Simulation summary

| Compound | Space group | Case | Theory | Result | measured |
|---|---|---|---|---|---|
| Ni3Pd3Sn2 | Pmm2 | - | optB88-vdW | density of electronic states g(E) within roughly 0.2 eV on either side of the Fermi level 0.606 states/eV per atom | - |
| KCrF3 | I4/mcm | - | PBEsol | lattice parameter along the a axis 5.829 angstrom; length of lattice vector c 8.242 angstrom; mass per unit volume 3.512 g/cm^3; mean NN distance 2.227 angstrom | a = 6.03, c = 8.02 Å (tetragonal distorted perovskite) |
| ZrMoN2 | P-3m1 | - | PET-OMAD-S (machine-learned potential) | frequency of the lowest Γ-point optical mode (negative values denote imaginary frequencies) 146.9 cm^-1 | - |
| Pd3Rh3SbBi5 | Cm | -1.2% uniaxial strain along [010] | PBE | longest Rh–neighbour distance in the first coordination sphere 2.926 angstrom; mean lateral strain ε_lat 0.477 % | - |
| SrNb2C2 | P2/m | +1% biaxial strain in the (010) plane | BLYP | atomic volume 18.7 A^3/atom | - |
| MnP-type PtSi | - | -2.25% biaxial strain in the (010) plane | r2SCAN | density of electronic states g(E) within roughly 0.2 eV on either side of the Fermi level 0.207 states/eV per atom; mean in-plane stress σ∥ (positive = tensile) -6.383 GPa | - |
| K5CuSe3 | P-62m | +0.75% biaxial strain in the (0001) plane | PBEsol | strain energy 0.517 meV atom⁻¹; mean in-plane stress σ∥ (positive = tensile) 0.363 GPa | - |
| Pt2Si | P-62m | +3.6% uniaxial strain along [0001] | r2SCAN | theoretical energy band gap 0.00 eV | - |
| PbBeS2 | P-6m2 | - | rVV10 | direction-averaged hole mass mh (harmonic mean) 1.488 m_0 | - |
| CuO | P42/mmc | -3% biaxial strain in the (001) plane | CHGNet 0.3.0 (machine-learned potential) | atomic volume 10.7 A^3/atom | unstrained CuO (C2/c): volume 10.11 Å³/atom (diffraction) |
| Al3BP2As2 | Pmm2 | - | LDA | frequency of the lowest Γ-point optical mode (negative values denote imaginary frequencies) 75.28 cm^-1 | - |
| Ga3AlO6 | Cm | -2% uniaxial strain along [010] | PBEsol | lattice parameter along the a axis 12.27 angstrom; length of lattice vector b 2.946 angstrom; length of lattice vector c 5.773 angstrom; mass per unit volume 5.444 g/cm^3; mean NN distance 1.855 angstrom; shortest bond length from Ga to its first coordination sphere 1.830 angstrom | - |